Simulation summary

1. tetragonal LiBaAl$_{3}$N$_{4}$(130) slab (space group #84): r2SCAN+rVV10 γ$_{surf}$ 1.41 J m-2
2. orthorhombic Sc$_{2}$Ti$_{3}$Si$_{4}$ (space group #62): r2SCAN meta-GGA shear modulus μ 85 GPa, Young's modulus (Y) 209 GPa
3. monoclinic PS (space group #14): r2SCAN+rVV10 total magnetic moment per atom 0.00 μB per atom
4. monoclinic Li$_{2}$In$_{2}$TeSe$_{3}$ (space group #6): r2SCAN+rVV10 hydrogenic donor ionization energy E$_{D}$ 3.9 meV, a$_{B}$* of a hydrogen-like donor 49.3 Å, static dielectric constant for point-charge screening 37.6
5. orthorhombic MoOsB$_{2}$(112) slab (space group #44): GGA-PBEsol γ$_{surf}$ 3.20 J m-2
6. VMoO5 (space group C2/m): r2SCAN+U (remark: the magnetic order is undecided) total magnetic moment per atom 0.14 μB per atom
7. monoclinic Y$_{2}$HfS$_{5}$ (space group #15): r2SCAN meta-GGA cell volume per atom 24.8 Å3/atom [experiment: Y2HfS5 (Pnma): volume 19.96 Å³/atom (diffraction)]
8. AgZnAlTe3 (space group C2221): derived from a search for surface states (r2SCAN+rVV10) (remark: may differ on a face or cut of like energy) semi-local surface gap normalised to the bulk value, E$_{g}$,surf/E$_{g}$,bulk 100 %
9. tetragonal Li$_{3}$BiO$_{4}$ (space group #136): r2SCAN+rVV10 total magnetic moment per atom 0.00 μB per atom
10. tetragonal Li$_{2}$PuGe$_{2}$ (space group #139): r2SCAN meta-GGA total magnetic moment per atom 0.00 μB per atom
11. KAu5 (space group P6/mmm): GGA-PBEsol bulk modulus K 100 GPa
12. triclinic BaCaAl$_{4}$Si$_{4}$O$_{16}$ (space group #2): r2SCAN meta-GGA crystallographic density D$_{x}$ 3.05 g cm⁻³, signed distance to the hull of all other phases (positive above) 19 meV per atom, cohesive energy per atom 6.42 eV atom⁻¹
13. orthorhombic Y$_{3}$Ni (space group #62): r2SCAN meta-GGA bulk modulus K 52 GPa
14. monoclinic Lu$_{16}$Pt$_{7}$Ge$_{8}$ (space group #6): r2SCAN meta-GGA crystallographic density D$_{x}$ 11.61 g cm⁻³, signed distance to the hull of all other phases (positive above) 20 meV per atom, cohesive energy per atom 5.62 eV atom⁻¹, electronic DOS g(E$_{F}$) 0.25 per eV per atom
15. corundum-type gallium oxide, ion: Cu, by: interstitial, directions: 1: HSE06 (on a learned potential's structures, which DFT didn't relax again where its forces were small, with any size correction from that potential's own relaxations, and in HSE06's lattice) lowest barrier to long-range interstitial Cu migration with the HSE06 hybrid functional 1.40 eV
16. orthorhombic Cs$_{2}$AgVTe$_{4}$ (space group #70): r2SCAN+rVV10 computed band gap E$_{g}$ 0.91 eV
17. monoclinic Sc$_{2}$ZrNi$_{2}$(001) slab (space group #12): r2SCAN meta-GGA γ$_{surf}$ 0.98 J m-2
18. Ba2SnS4 (space group P21/c): r2SCAN meta-GGA heat of formation -1.68 eV atom⁻¹
19. tetragonal K$_{8}$OSe$_{3}$ (space group #139): TDDFT on the F centre (PBE0, in an embedded cluster) TDDFT ⟨E$_{abs}$⟩ of the F center 2.03 eV, position of the lowest-energy component of the F-center band from time-dependent DFT 1.82 eV, F-band splitting from TDDFT 0.63 eV
20. Si2ON2 (space group Pbcn): r2SCAN meta-GGA shear modulus μ 102 GPa, Young's modulus (Y) 243 GPa [experiment: Si2ON2 (Cmc21): shear modulus 100 GPa (ceramic, extrapolated to zero porosity, MgO additive, ultrasonic phase comparison), Young's modulus 222 GPa (ceramic, hot pressed with 5 wt% MgO, 99% dense)]
21. monoclinic InTeI (space group #14): r2SCAN+rVV10 bulk modulus K 15 GPa
22. hexagonal GaHfV$_{2}$N$_{2}$ (space group #194): r2SCAN meta-GGA total magnetic moment per atom 0.00 μB per atom
23. zinc aluminate spinel: r2SCAN+rVV10 crystallographic density D$_{x}$ 4.65 g cm⁻³, signed distance to the hull of all other phases (positive above) -65 meV per atom, cohesive energy per atom 5.89 eV atom⁻¹ [experiment: density 4.6083 g/cm³ (gahnite, X-ray density)]
24. Zn7BeSe8 (space group F-43m): r2SCAN+rVV10 cell volume per atom 21.8 Å3/atom